Computed values

When C (diamond, Fd-3m) is measured, the Debye temperature is 1860 K (approximate value). We ran r²SCAN on C [P43212] and found that its Debye characteristic temperature from elastic data is 2185 K.
We ran MACE-MPA-0 (machine-learned potential) on MnRu₄Sn₃ [I4/mmm] and found that its Debye characteristic temperature from elastic data is 365.7 K.
We ran GGA-PBEsol on ytterbium dichloride (YbCl₂) [Pnnm] (using the YbBr₂ cell parameters) and found that its Debye characteristic temperature from elastic data is 179.9 K.
When 1T-PdSe2 [P-3m1] is calculated with vdW-DF2, the Debye characteristic temperature from elastic data is 190.7 K.
We ran HSE on Ca₂Pt₂Hg [Immm] and found that its Debye characteristic temperature from elastic data is 204.3 K.
We ran GGA-PBEsol on Hf₅C₄As [Immm] and found that its Debye characteristic temperature from elastic data is 486.1 K.
We ran GGA-PBEsol on TiZnGa₂ [P4/mmm] and found that its Debye characteristic temperature from elastic data is 436.9 K.
We ran r²SCAN on hexagonal PtSn and found that its Debye characteristic temperature from elastic data is 238.6 K.
When BaAu2 [Imma] (on the lattice of BaHg2) is calculated with r²SCAN, the Debye characteristic temperature from elastic data is 124.8 K.
When Rb₃NbO₄ [I4̄2m] is calculated with DFT-LDA, the Debye characteristic temperature from elastic data is 181.5 K.
When Mo₃Pt₅ [Cmmm] is calculated with SevenNet-0 (machine-learned potential), the Debye characteristic temperature from elastic data is 261.0 K.
When Au₆CdBi [Pmm2] is calculated with GGA-PBEsol, the Debye characteristic temperature from elastic data is 136.6 K.
When TiRhCu₂Ni₂ [Imm2] is calculated with GGA-PBEsol, the Debye characteristic temperature from elastic data is 461.3 K.
When ZrN (Fm-3m) is measured, the Debye temperature is 515 K (calorimetric, heat capacity). We ran GGA-PBEsol on rock-salt ZrN [Fm-3m] and found that its Debye characteristic temperature from elastic data is 683.4 K.
We ran SevenNet-0 (machine-learned potential) on CsVCl₆ [F4̄3m] and found that its Debye characteristic temperature from elastic data is 106.6 K.
When RbScTe₂ [P6₃/mmc] is calculated with r²SCAN, the Debye characteristic temperature from elastic data is 207.2 K.
We ran GGA-PBEsol on C₃H₉Br₂ITe [C2/c] and found that its Debye characteristic temperature from elastic data is 95.83 K.
When La₂NiSb [Pnma] is calculated with GGA-PBEsol, the Debye characteristic temperature from elastic data is 217.6 K.
In the lab, SnO2 (P42/mnm) shows a Debye temperature of 570 K. We ran r²SCAN on rutile tin(IV) oxide and found that its Debye characteristic temperature from elastic data is 548.5 K.
We ran GGA-PBEsol on SrAg2 [P6/mmm] and found that its Debye characteristic temperature from elastic data is 188.9 K.
When Cd3SbCl3 [Pm] is calculated with HSE, the Debye characteristic temperature from elastic data is 132.2 K.
We ran GGA-PBEsol on Ta₆V₂Pt [Immm] and found that its Debye characteristic temperature from elastic data is 293.1 K.
When Al (Fm-3m) is measured, the Debye temperature is 385 K (calorimetric). We ran r²SCAN on hcp aluminium [P6₃/mmc] and found that its Debye characteristic temperature from elastic data is 435.8 K.
When SrCa₂N₂ [P3̄m1] is calculated with r²SCAN, the Debye characteristic temperature from elastic data is 383.2 K.